r2SCAN+rVV10 gives InGa₂N₃ in Cm, No. 8 a bulk modulus of 175 GPa.
r²SCAN predicts that TaTc in Pm3̄m, No. 221 has a bulk modulus of 274 GPa.
r²SCAN gives SrGa₂As₂O₇ in Pnma, No. 62 a bulk modulus of 52 GPa.
r²SCAN gives LaMg₆Ge₂ in C2/m, No. 12 a bulk modulus of 47 GPa.
r²SCAN gives NiSi2 in Fm-3m a bulk modulus of 163 GPa.
r²SCAN gives W₂Mn₃Si in P6₃/mmc, No. 194 a bulk modulus of 253 GPa.
r²SCAN predicts that Sc₂O₃ in R3̄c, No. 167 has a bulk modulus of 189 GPa. Experimentally, Sc2O3 (Ia-3) has a bulk modulus of 189 GPa (powder, equation of state).
r²SCAN predicts that Sc₂TeO₆ in P321, No. 150 has a bulk modulus of 168 GPa.